HSE06 hybrid DFT gives orthorhombic stannous oxide (space group Iba2) a calculated E_g of 2.0 eV. Experiment gives SnO (P4/nmm) a band gap of 0.7 eV.

r2SCAN meta-GGA predicts that tetragonal Be2 Cu1 In1 Te4 (space group I4̄2m) has a magnetic moment of 0.0 μB/atom.

anisotropic Eliashberg theory in PBEsol gives LiYCu2P2 (space group P-3m1) a T_c (aniso. Eliashberg) of 0.0 K.

r2SCAN+rVV10 gives tetragonal Ag2 I4 Sr1 (space group I422) a magnetic moment of 0.0 μB/atom.

r2SCAN meta-GGA gives tetragonal Ho1 In7 K1 (space group P4/mmm) a ΔE_f of -0.3 eV/atom.

r2SCAN meta-GGA gives BaCuSi (space group P213) a second-largest principal plasma energy ħω_p as a fraction of the largest of 1.

r2SCAN meta-GGA gives cubic rubidium hexafluoronickelate(IV) (space group Fm3̄m) a volume per atom of 16 Å3/atom. As measured, it has a volume of 16.83 Å³/atom (diffraction).

HSE06 hybrid DFT gives trigonal C2 Cs1 Pd1 Rb1 (space group P3m1) a calculated E_g of 2.5 eV.

the Bethe-Salpeter equation (on r2SCAN's bands) gives rhombohedral Ba2 Br1 Cu1 O2 (space group R3̄m) a BSE binding energy of the lowest singlet exciton of 1.147 eV, an E(first bright exciton) − E(S_1) of 16 meV, an energy difference ΔE between the first non-dark singlet state and the lowest singlet state of 16 meV, a total oscillator strength of the first bright excitonic transition of 0.13 per nm³, a f_osc (first bright exciton, optimal polarization) of 0.2 per nm³ and an energy of the lowest singlet exciton relative to the lowest triplet of 123.2 meV.

self-consistent phonons (a learned potential corrected by r2SCAN, on DFT's structure as the potential relaxed it when warm) predicts that tetragonal Cs1 F2 O2 Ta1 (space group P4/mmm) (temperature: 300) has a static frequency of the softest supercell mode at 300 K from SCPH with an r2SCAN-corrected MLIP of -22 1/cm, a lowest cell-doubling ω_static (SCPH, 300 K, r2SCAN-corrected MLP) of -22 1/cm, a static frequency of the lowest-lying zone-centre optic mode at 300 K by SCPH with an interatomic potential corrected to the r2SCAN level of 55 1/cm, a static frequency of the softest zone-centre optic mode, when that mode is polar, from SCPH at 300 K using an r²SCAN-corrected interatomic potential of 55 1/cm, an anharmonicity measure σ at 300 K from SCPH with an r2SCAN-corrected potential of 0.36 and a SCPH atomic volume at 300 K using an r2SCAN-corrected potential of 17.12 Å3/atom.

r2SCAN, for the best-conducting or the mean polarisation gives rhombohedral Ru6 Sb3 Ti5 (space group R3m) (wavelength: 633, thickness: 10) a lowest plasmon resonance energy (max-conductivity or avg. polarization) of 17.31 eV.

r2SCAN meta-GGA predicts that monoclinic Br1 F2 Ge1 Na1 (space group P2₁/m) has a crystal density of 3.17 g cm⁻³, an energy relative to competing phases of 63 meV atom⁻¹ and a crystal binding energy relative to isolated atoms of 3.66 eV/atom.

a symmetry test for polarity (on r2SCAN's structure) gives triclinic Cu1 Dy1 O8 W2 (space group P1̄) an ideal switching field of 0.0 MV/cm.

r2SCAN meta-GGA gives tetragonal Cd1 La2 (space group I4/mmm) a ΔE_f of -0.3 eV/atom.

r2SCAN meta-GGA predicts that monoclinic B12 C2 Mg1 (space group Pm) has a ΔE_f of -0.2 eV/atom.

r2SCAN+rVV10 with independent particles and HSE06's gap, where absorption reaches 1 per μm gives rhombohedral P8 S3 (space group R3) an E(α = 1 μm⁻¹) of 2.71 eV.

DFT (PBEsol) predicts that orthorhombic Nb8 Pd1 (space group Fmmm) has a ΔE_f of -0.1 eV/atom.

HSE06 hybrid DFT predicts that hexagonal Cl1 Cs1 O6 Sb4 (space group P6/mmm) has a calculated E_g of 3.9 eV.

r2SCAN meta-GGA predicts that SrPdSi3 (space group I4mm) has a crystal density of 4.97 g cm⁻³, an energy relative to competing phases of 8 meV atom⁻¹, a crystal binding energy relative to isolated atoms of 4.51 eV/atom and a D(E_F) of 0.31 per eV per atom.

optB86b-vdW gives orthorhombic palladium phosphide sulfide (space group Pbcn) a volume per atom of 18 Å3/atom.

r2SCAN meta-GGA predicts that hexagonal Hf10 In3 Sb3 (space group P6̄2m) has a ΔE_f of -0.4 eV/atom.

HSE06 hybrid DFT gives Cd7Se6Cl2 (space group P-4m2) a calculated E_g of 1.8 eV.

r2SCAN+rVV10 predicts that trigonal Al1 Li1 Sb1 (space group P3̄m1) has a highest hole effective mass in any crystal direction of 0.66 m_0, an energy separation between the highest and second-highest valence bands at the VBM k-point of 1.37 eV, a minimum CB to CB+1 separation ΔE_min around the CBM of 0.46 eV and a smallest vertical energy distance from the hole band to the next band near the VB edge of 1.28 eV.

the Bethe-Salpeter equation (on r2SCAN's bands) gives Mg2Zn2Ta2O9 (space group P-3c1) (gap: G0W0) a BSE binding energy of the lowest singlet exciton of 0.914 eV, an E(first bright exciton) − E(S_1) of 142 meV, an energy difference ΔE between the first non-dark singlet state and the lowest singlet state of 91 meV, a total oscillator strength of the first bright excitonic transition of 0.11 per nm³, a f_osc (first bright exciton, optimal polarization) of 0.3 per nm³ and an energy of the lowest singlet exciton relative to the lowest triplet of 126.8 meV.